Simulation summary

formula, symmetry, case, measured, method, remark, mean atomic volume [A^3/atom]
orthorhombic Mn2FeNi, No. 25, -, -, DFT (LDA), -, 9.9
triclinic RbAsCl3F, No. 1, -, -, DFT (r2SCAN), -, 29.9
cubic RhRu, No. 221, -, -, HSE12, doubtful, 15.3
HfPt2Si2, I4/mmm, -, -, HISS+SOC, -, 15.7
orthorhombic TaV2Mn, No. 71, -, -, MACE-MPA-0 (machine-learned potential), -, 13.9
cubic Li6PO5I, No. 216, -, -, SevenNet-l3i5 (machine-learned potential), -, 12.0
Pt, -, uniaxial [111] strain of +1%, unstrained Pt (Fm-3m): volume 15.08 Å³/atom (diffraction), DFT (r2SCAN), -, 15.3
hexagonal ordered Sn0.25Si0.75, No. 187, -, -, DFT (LDA), -, 22.5